{"compound": "monoclinic InGa5N6 (indium gallium nitride)", "space_group": "Cm", "method": "GFN1-xTB (tight binding)", "V/N [A^3/atom]": 13.6}
{"compound": "tetragonal VCoNiSi (vanadium cobalt nickel silicide)", "space_group": "I-4m2", "system": "under 16 GPa pressure", "method": "DFT (PBE)", "V/N [A^3/atom]": 10.7}
{"compound": "hexagonal NaNbS2 (sodium niobium sulfide)", "space_group": "P63/mmc", "method": "revPBE", "V/N [A^3/atom]": 18.4, "measured": "volume 17.81 Å³/atom (diffraction)"}
{"compound": "rhombohedral InGaO3 (indium gallium oxide)", "space_group": "R3c", "system": "(11-20)-plane biaxial strain: -3%", "method": "DFT (PBE)", "V/N [A^3/atom]": 11.1, "measured": "unstrained InGaO3 (P63/mmc): volume 11.42 Å³/atom (diffraction)"}
{"compound": "tetragonal GaAlP2 (gallium aluminum phosphide)", "space_group": "P-4m2", "method": "DFT (PBE)", "V/N [A^3/atom]": 20.9}
{"compound": "monoclinic PdNi3Ge4 (palladium nickel germanide)", "space_group": "Pm", "system": "under 4.5 GPa pressure", "method": "DFT (PBE)", "V/N [A^3/atom]": 14.0}
{"compound": "rock-salt cadmium sulfide", "method": "PBE+D3(BJ)", "V/N [A^3/atom]": 19.8, "measured": "CdS (F-43m): volume 24.81 Å³/atom (diffraction)"}
{"compound": "InGa3Al2N6", "space_group": "P3m1", "system": "-1.2% biaxial strain in the (0001) plane", "method": "DFT (PBE)", "V/N [A^3/atom]": 11.8}
{"compound": "trigonal Mg2ZnO3 (magnesium zinc oxide)", "space_group": "P-3m1", "system": "(0001)-plane biaxial strain: -1%", "method": "rigid-ion Morse (force field)", "V/N [A^3/atom]": 9.2}
{"compound": "cubic mercury(I) oxide (Hg2O)", "space_group": "Pn-3m", "method": "r2SCAN meta-GGA", "V/N [A^3/atom]": 23.3}
{"compound": "rhombohedral Si3C", "space_group": "R3m", "system": "uniaxially strained by -4.5% along [1-100]", "method": "MACE-MPA-0 (machine-learned potential)", "V/N [A^3/atom]": 14.3}
{"compound": "γ-lithium boron nitride", "method": "PET-OMat-S+D3(BJ) (machine-learned potential)", "V/N [A^3/atom]": 8.9, "measured": "Li3BN2 (P42/mnm): volume 9.45 Å³/atom (diffraction)"}
{"compound": "B1 lead telluride", "system": "uniaxially strained by +1.5% along [001]", "method": "GFN1-xTB (tight binding)", "V/N [A^3/atom]": 30.7, "measured": "unstrained PbTe (Fm-3m): volume 33.60 Å³/atom (diffraction)"}
{"compound": "trigonal PbSiC2", "space_group": "P3m1", "system": "(0001)-plane biaxial strain: -1%", "method": "DFT (PBEsol)", "V/N [A^3/atom]": 13.7}
{"compound": "B6P", "space_group": "R-3m", "system": "at 4.5 GPa", "method": "DFT-LDA", "V/N [A^3/atom]": 8.3}
{"compound": "tetragonal Ba2BiTaO6 (barium bismuth tantalum oxide)", "space_group": "I4/m", "system": "uniaxially strained by +2.4% along [001]", "method": "PET-OMAD-S (machine-learned potential)", "V/N [A^3/atom]": 15.7}
{"compound": "orthorhombic CaMgCo2Al8 intermetallic", "space_group": "Cmmm", "system": "(001)-plane biaxial strain: +1%", "method": "DFT-LDA", "V/N [A^3/atom]": 17.1}
{"compound": "PtNi", "space_group": "P-6m2", "method": "r2SCAN meta-GGA", "V/N [A^3/atom]": 13.3}
{"compound": "rock-salt niobium carbide", "space_group": "Fm-3m", "method": "DFT (PBEsol)", "V/N [A^3/atom]": 11.0, "measured": "volume 11.16 Å³/atom (diffraction)"}
{"compound": "sylvanite (AuAgTe4)", "system": "(100)-plane biaxial strain: -1.5%", "method": "DFT (PBEsol)", "V/N [A^3/atom]": 26.4, "measured": "unstrained AuAgTe4 (P2/c): volume 27.76 Å³/atom (diffraction)"}
{"compound": "Ru2Rh", "space_group": "Cmcm", "method": "DFT (PBEsol)", "V/N [A^3/atom]": 13.4}
{"compound": "trigonal ScGe2SbSe5", "space_group": "P3m1", "system": "(0001)-plane biaxial strain: -2.25%", "method": "rev-vdW-DF2", "V/N [A^3/atom]": 23.4}
{"compound": "tetragonal Ba2ZrTiO6 (barium zirconium titanium oxide)", "space_group": "P4/mmm", "method": "SevenNet-0 (machine-learned potential)", "V/N [A^3/atom]": 14.3}
{"compound": "rhombohedral Mn2NH", "space_group": "R-3m", "method": "DFT (PBEsol)", "V/N [A^3/atom]": 7.4}